Computed values

At the GLLB-SC level, C1 F1 K1 O3 Sr1 (space group P-6m2, hexagonal) ((0001) plane strained biaxially by -3%, remaining dimensions unchanged) shows a calculated E_gap of 8.84 eV. Measurements on unstrained C1 F1 K1 O3 Sr1 (P-6m2) find an optical gap of 6.36 eV (single crystal, UV transmission cut-off wavelength).